We ran DFT-r2SCAN on rhombohedral Al4C3 and found that its volume is 11 Å³ per atom. Experimentally, Al4C3 (R-3m) has a volume of 11.42 Å³/atom (diffraction).
When NaAs3 (space group R-3m) is calculated with WC, the volume is 33 Å³ per atom.
We ran PET-MAD-S 1.6+D3(BJ) (machine-learned potential) on half-Heusler LiZnAs (space group F-43m) and found that its volume is 17 Å³ per atom.
We ran DFT (LDA) on SrRh2 (space group Fd-3m) and found that its volume is 18 Å³ per atom.
When beta-Li3Sb is calculated with PET-MAD-S 1.6 (machine-learned potential), the volume is 17 Å³ per atom. Experimentally, it has a volume of 17.64 Å³/atom (diffraction).
We ran DFT-PBEsol on Sr2PI (space group R-3m) and found that its volume is 33 Å³ per atom.
When ZrGeC2 (space group R3m) is calculated with MACE-MPA-0 (machine-learned potential), the volume is 14 Å³ per atom.
When fcc Cu (P = 6 GPa) is calculated with EAM (force field), the volume is 11 Å³ per atom. Experiment gives Cu (Fm-3m) at ambient pressure a volume of 11.50 Å³/atom (diffraction).
We ran SevenNet-0 (machine-learned potential) on YB2 (space group I4/mmm) and found that its volume is 15 Å³ per atom. Experimentally, YB2 (P6/mmm) has a volume of 12.12 Å³/atom (diffraction).
When fcc Al ((001) plane strained biaxially by +1.5%) is calculated with PET-MAD-S 1.6 (machine-learned potential), the volume is 16 Å³ per atom. Experiment gives unstrained Al (Fm-3m) a volume of 16.60 Å³/atom (diffraction).
We ran DFT-PBE on LaRh2Si2 (space group I4/mmm) and found that its volume is 18 Å³ per atom.
We ran DFT-r2SCAN on rock-salt CaS (P = 2 GPa) and found that its volume is 23 Å³ per atom. Experimentally, CaS (Fm-3m) at ambient pressure has a volume of 23.03 Å³/atom (diffraction).